- Cd2 Mg1 O7 Zn4 (#8), neutral point defect V_O (site 4 of 7), 42 atoms/cell: HSE06 hybrid DFT calculated largest energy gap near the Fermi level 1.552 eV, calculated occupied-unoccupied gap 1.552 eV
- BaHfS3 (R-3c), Sr substituting for Ba, 1 in 6: HSE06 hybrid DFT calculated largest energy gap near the Fermi level 2.002 eV, calculated occupied-unoccupied gap 2.002 eV
- HgZn5S4Se2 (P1), Mg substituting for Zn (site 1 of 5), 1 in 10: MGGAC calculated largest energy gap near the Fermi level 2.177 eV, calculated occupied-unoccupied gap 2.177 eV
- Al7 As3 Sb4 (#160), point defect Se_As (site 2 of 3), substitution level 1/12: HSE06 hybrid DFT calculated largest energy gap near the Fermi level 0.764 eV, calculated occupied-unoccupied gap 0.000 eV
- Sb2 Se2 Te1 (#160), point defect Si_Se (6-fold site), substitution level 1/14: HSE06+D3(BJ) calculated largest energy gap near the Fermi level 0.491 eV, calculated occupied-unoccupied gap 0.000 eV
- thortveitite (scandium pyrosilicate) (#12), point defect Pd_Sc, dopant: Pd, 16.7%: r2SCAN meta-GGA calculated largest energy gap near the Fermi level 2.522 eV, calculated occupied-unoccupied gap 0.990 eV
- RbSbTe2 (R3m), neutral F interstitial, 28-atom cell: r2SCAN meta-GGA calculated largest energy gap near the Fermi level 0.875 eV, calculated occupied-unoccupied gap 0.000 eV
- Al1 B1 Ga2 P4 (#156): HSE06 hybrid DFT calculated largest energy gap near the Fermi level 1.440 eV, calculated occupied-unoccupied gap 1.440 eV
- cadmium diarsenide (#98), point defect Sr_Cd, substitution level 1/16: DD-RSH-CAM calculated largest energy gap near the Fermi level 0.998 eV, calculated occupied-unoccupied gap 0.998 eV [observed: undoped CdAs2 (tetragonal, I4122): band gap 1.0 eV]
- RbCdCO3F (P-6c2), K substituting for Rb, 1 in 6: OFR2 calculated largest energy gap near the Fermi level 3.133 eV, calculated occupied-unoccupied gap 3.133 eV [observed: undoped RbCdCO3F (P-6c2): band gap 5.35 eV (optical absorption edge)]
- O4 Sb1 V1 (#109): sX-LDA (remark: doubtful) calculated largest energy gap near the Fermi level 2.356 eV
- chalcopyrite silver gallium ditelluride: HSE03 calculated largest energy gap near the Fermi level 1.007 eV, calculated occupied-unoccupied gap 1.007 eV [observed: band gap 1.35 eV (chalcopyrite)]
- CuAl3As2Se2 (P-4m2), P substituting for As, 1 in 8: HSE06 hybrid DFT calculated largest energy gap near the Fermi level 2.029 eV, calculated occupied-unoccupied gap 2.029 eV
- chalcopyrite copper gallium ditelluride (#122): evGW0@r2SCAN calculated largest energy gap near the Fermi level 1.238 eV, calculated occupied-unoccupied gap 1.238 eV [observed: band gap 1.23 eV (chalcopyrite)]
- Co1 Cr2 Ga1 O6 (#146), point defect Ni_Co, dopant: Ni, 25%: HSE03 calculated largest energy gap near the Fermi level 2.291 eV, calculated occupied-unoccupied gap 0.227 eV, total spin moment per cell 25 Bohr magnetons, largest local spin magnetic moment μ_spin 2.881 Bohr magnetons
- Ge1 Si1 (#44), point defect Sn_Ge (next to 4 Si), substitution level 1/16: LAK calculated largest energy gap near the Fermi level 0.894 eV, calculated occupied-unoccupied gap 0.894 eV [observed: Si0.5Ge0.5 (alloy, amorphous): optical gap 1.45 eV (film, hydrogenated a-Si,Ge:H, about 50 at.% Ge, glow discharge, Tauc plot)]